Simulation summary

When HgCdSTe in R3m is calculated with DFT (r2SCAN), the bulk modulus K is 46 GPa.
When AgZr3 in P-6m2 is calculated with DFT-PBEsol, the (ρλ)_ab is 11.43 10⁻¹⁶ Ω m² and the out-of-plane (c-axis) ρλ product is 10.15 10⁻¹⁶ Ω m².
We ran r2SCAN+SOC on TiPtAl2 in P4/mmm (fixed TiCuAl2 cell) and found that its N(E) within ~0.2 eV of EF is 0.468 states/eV per atom.
When KCuCl2 in I-42d ((001)-plane biaxial strain: -0.75%) is calculated with hybrid DFT (HSE06), the calculated Eg (direct) is 3.085 eV.
When Ba2CN2F2 in P-3m1 is calculated with PET-MAD-S 1.6 (machine-learned potential), the Voigt–Reuss–Hill shear modulus is 11.37 GPa, the VRH Young's modulus is 31.92 GPa, the elastic modulus C11 is 85.15 GPa, the elastic modulus C12 is 36.67 GPa, the elastic modulus C13 is 41.33 GPa and the elastic modulus C33 is 90.86 GPa.
When ScNiGe in P63mc is calculated with DFT-PBEsol, the out-of-plane (c-axis) ρλ product is 6.391 10⁻¹⁶ Ω m².
We ran WC on Ba2SrPbSe4 in P2/m and found that its calculated Eg (direct) is 2.177 eV.
When Ni2Pd7 in Fmmm is calculated with hybrid DFT (HSE06), the formation energy per atom is -0.2 eV per atom.
We ran PET-MAD-S 1.6 (machine-learned potential) on Ba2La2Cu2S4TeSe in Amm2 and found that its volume per atom is 28 Å³ per atom.
We ran MACE-MPA-0 (machine-learned potential) on YCu2Al3 in P6/mmm and found that its volume per atom is 17 Å³ per atom.
We ran PBEsol+DMFT on W2RuAl in I4/mmm and found that its calculated energy gap is 0.0 eV.
When In2PBi in I-42d is calculated with DFT (r2SCAN), the elastic modulus C44 is 32.88 GPa, the Poisson's ratio (Voigt–Reuss–Hill average) is 0.289, the polycrystalline longitudinal elastic wave velocity vl is 3.622 km s⁻¹, the vt (polycrystal) is 1.974 km s⁻¹ and the elastic-constant Debye temperature TD is 207.8 K.
When Ba2AuAs in R-3m (fixed Ba2AuP cell) is calculated with GW (G₀W₀@r2SCAN), the calculated Eg (direct) is 0.967 eV.
When InAl2GaBAs5 in Cm ((001)-plane biaxial strain: +1%) is calculated with DFT (r2SCAN), the lowest q = 0 optical phonon frequency ν_opt (minus sign if imaginary) is 57.48 cm-1.
When MgHg4S5 in R3m is calculated with PET-OMAD-S (machine-learned potential), the Voigt–Reuss–Hill shear modulus is 14.32 GPa, the VRH Young's modulus is 39.69 GPa, the elastic modulus C11 is 83.57 GPa, the elastic modulus C12 is 49.29 GPa, the elastic modulus C13 is 42.60 GPa and the elastic modulus C33 is 86.57 GPa.
We ran DFT-PBEsol on Cu2ZnSiO4 in C2/m and found that its volume per atom is 10 Å³ per atom.
We ran SevenNet-l3i5 (machine-learned potential) on Sr2Au2SSeF2 in P4mm and found that its formation energy per atom is -1.9 eV per atom.
Experiment gives Cu2ZnGeSe4 (I-42m) a Debye temperature of 260 K (polycrystal, from elastic constants, from ultrasonic pulse-echo speeds of sound). When kesterite-type CZGSe is calculated with DFT-PBEsol, the elastic modulus C44 is 40.36 GPa, the Poisson's ratio (Voigt–Reuss–Hill average) is 0.315, the polycrystalline longitudinal elastic wave velocity vl is 4.398 km s⁻¹, the vt (polycrystal) is 2.287 km s⁻¹ and the elastic-constant Debye temperature TD is 274.5 K.
We ran hybrid DFT (HSE06) on HfTiSi in I4/mmm and found that its N(E) within ~0.2 eV of EF is 0.695 states/eV per atom.
When Co2AlSi in Fm-3m is calculated with HISS, the lowest q = 0 optical phonon frequency ν_opt (minus sign if imaginary) is 270.2 cm-1.
When Ta3InB in Pm-3m (on the lattice of Zr3InB) is calculated with DFT (r2SCAN), the nearest-neighbor distance averaged over all atoms is 2.522 Å and the Ta-site bond length averaged over the 2 nearest neighbours is 2.329 Å.
We ran PET-OMat-S (machine-learned potential) on BaSrAg2PAs in Imm2 and found that its volume per atom is 26 Å³ per atom.
When Zr2VSi2 in P4/mbm is calculated with DFT (r2SCAN), the electrical resistivity at 300 K is 22 μΩ·cm.
We ran DFT-PBEsol on VGa2F4 in I4/mmm and found that its lowest q = 0 optical phonon frequency ν_opt (minus sign if imaginary) is 44.50 cm-1.